First-principles data

| crystal | space group | system | functional | remark | result | measured |
|---|---|---|---|---|---|---|
| BaCo$_2$As$_2$ | I4/mmm | +3% biaxial strain in the (001) plane | DFT-PBE | - | average DOS within approximately ±0.2 eV of the Fermi level 0.700 states/eV per atom; electron spin polarization in an energy window around E$_F$ 29.18 %; max. atomic spin moment m$_s$ 0.500 Bohr magnetons | - |
| Fe3Al | Fm-3m | at 10 GPa | DFT (LDA) | doubtful: the average over energy may be far from the value at the Fermi level itself, and can even change the other way | average DOS within approximately ±0.2 eV of the Fermi level 0.843 states/eV per atom; electron spin polarization in an energy window around E$_F$ -27.45 % | - |
| Pt$_6$GeSi$_2$ | P-6 | -1% uniaxial strain along [0001] | DFT-r2SCAN | - | average DOS within approximately ±0.2 eV of the Fermi level 0.192 states/eV per atom; E$_{strain}$ 0.439 meV per atom; uniaxial tensile stress (negative in compression) -1.015 GPa | - |
| Nb3Bi | Pm-3n | - | DFT-PBE | doubtful | average DOS within approximately ±0.2 eV of the Fermi level 0.437 states/eV per atom | - |
| RuAg | Cmmm | at 6 GPa | DFT-PBEsol | - | average DOS within approximately ±0.2 eV of the Fermi level 1.306 states/eV per atom; mean Fermi velocity ⟨v$_F$⟩ 3.709 10⁵ m/s; electron spin polarization in an energy window around E$_F$ 2.19 %; max. atomic spin moment m$_s$ 0.391 Bohr magnetons | - |
| PdAuSn$_8$ | C222 | -1.5% biaxial strain in the (001) plane | DFT-r2SCAN | - | average DOS within approximately ±0.2 eV of the Fermi level 0.352 states/eV per atom; mean in-plane normal stress in the tension-positive convention -1.973 GPa | - |
| NbZrC$_2$ | P4/mmm | - | DFT-PBEsol | - | average DOS within approximately ±0.2 eV of the Fermi level 0.310 states/eV per atom; mean Fermi velocity ⟨v$_F$⟩ 6.702 10⁵ m/s | - |
| AuGaS$_2$ | P-6m2 | on the lattice of TlGaS2 | DFT (LDA) | - | average DOS within approximately ±0.2 eV of the Fermi level 0.302 states/eV per atom | - |
| Ba$_2$PbSnO$_6$ | P4/mmm | - | DFT-r2SCAN | doubtful | average DOS within approximately ±0.2 eV of the Fermi level 0.023 states/eV per atom | - |
| CeCuSn | P63mc | on the lattice of CeAgSn | DFT-PBEsol | doubtful | average DOS within approximately ±0.2 eV of the Fermi level 2.252 states/eV per atom | - |
| Ru$_7$Co | P4/mmm | +0.8% uniaxial strain along [001] | DFT-PBEsol | - | average DOS within approximately ±0.2 eV of the Fermi level 1.123 states/eV per atom; E$_{strain}$ 0.941 meV per atom; uniaxial tensile stress (negative in compression) 3.055 GPa | - |
| Fe$_3$Ni$_3$C$_2$ | C2 | -1.5% uniaxial strain along [001] | DFT-PBE | - | average DOS within approximately ±0.2 eV of the Fermi level 0.727 states/eV per atom; electron spin polarization in an energy window around E$_F$ -31.44 %; max. atomic spin moment m$_s$ 2.202 Bohr magnetons | - |
| CuSc | Cmcm | - | DFT-PBE | - | average DOS within approximately ±0.2 eV of the Fermi level 0.832 states/eV per atom | - |
| ordered CuS$_{0.5}$Se$_{0.5}$ | P3m1 | - | DFT (LDA) | - | average DOS within approximately ±0.2 eV of the Fermi level 0.798 states/eV per atom; mean Fermi velocity ⟨v$_F$⟩ 4.134 10⁵ m/s | - |
| VZn$_2$Al | P4/mmm | - | DFT-r2SCAN | - | average DOS within approximately ±0.2 eV of the Fermi level 0.307 states/eV per atom; mean Fermi velocity ⟨v$_F$⟩ 4.841 10⁵ m/s | - |
| Mo$_2$Ir | Fm-3m | on the lattice of Mo2Co | DFT-PBE | - | average DOS within approximately ±0.2 eV of the Fermi level 0.817 states/eV per atom; mean Fermi velocity ⟨v$_F$⟩ 4.427 10⁵ m/s | - |
| SbAlPAs | R3m | - | DFT-PBE | - | average DOS within approximately ±0.2 eV of the Fermi level 0.078 states/eV per atom | - |
| Mg3Cu3As4 | P-43m | +3% biaxial strain in the (001) plane | AM05 | - | average DOS within approximately ±0.2 eV of the Fermi level 0.511 states/eV per atom | - |
| ordered InTe$_{0.5}$Se$_{0.5}$ | P4/mmm | at 3 GPa | DFT (LDA) | doubtful: the k-mesh, or the interpolation on it, may be too coarse | average DOS within approximately ±0.2 eV of the Fermi level 0.534 states/eV per atom; mean Fermi velocity ⟨v$_F$⟩ 6.412 10⁵ m/s | - |
| CoAg$_2$Cu | Pmm2 | - | DFT-PBEsol | - | average DOS within approximately ±0.2 eV of the Fermi level 0.952 states/eV per atom; electron spin polarization in an energy window around E$_F$ -67.93 %; max. atomic spin moment m$_s$ 1.624 Bohr magnetons | - |
| Ti$_3$NbSi$_4$ | Pmmm | - | DFT-PBEsol | - | average DOS within approximately ±0.2 eV of the Fermi level 0.580 states/eV per atom | - |
| copper | - | - | DFT-PBE | - | average DOS within approximately ±0.2 eV of the Fermi level 0.293 states/eV per atom; mean Fermi velocity ⟨v$_F$⟩ 11.26 10⁵ m/s; G$_{VRH}$ 53.35 GPa; aggregate Young's modulus Y (VRH) 142.6 GPa; elastic stiffness constant C$_{11}$ 179.9 GPa; elastic stiffness constant C$_{12}$ 128.6 GPa | shear modulus 44 GPa (approximate value), Young's modulus 123 GPa (approximate), C11 169 GPa, C12 122.5 GPa (fcc, single crystal, listed beside 0 K calculations) |
| TiCu | P-6m2 | - | WC | - | average DOS within approximately ±0.2 eV of the Fermi level 1.171 states/eV per atom; mean Fermi velocity ⟨v$_F$⟩ 2.725 10⁵ m/s | - |
| NbRuCoAl | P4mm | -2.4% biaxial strain in the (001) plane | DFT-PBEsol | - | average DOS within approximately ±0.2 eV of the Fermi level 0.879 states/eV per atom; mean Fermi velocity ⟨v$_F$⟩ 2.648 10⁵ m/s; mean in-plane normal stress in the tension-positive convention -5.825 GPa | - |